normal spinel Mg2TiO4 [Fd-3m] by r2SCAN (remark: without LO-TO splitting) -> highest zone-center phonon frequency 781 cm⁻¹ [measured: Mg2TiO4 (alloy, Fd-3m): highest zone-centre phonon 728 cm⁻¹ (Raman spectroscopy)]
KSnSb [P63mc] by r2SCAN+rVV10 (remark: without LO-TO splitting) -> highest zone-center phonon frequency 182 cm⁻¹
Tl9GdTe6 [I4/m] by r2SCAN+rVV10 (remark: without LO-TO splitting) -> highest zone-center phonon frequency 113 cm⁻¹
magnesium tetrafluoroborate [C2/m] by r2SCAN+rVV10 (remark: without LO-TO splitting) -> highest zone-center phonon frequency 1246 cm⁻¹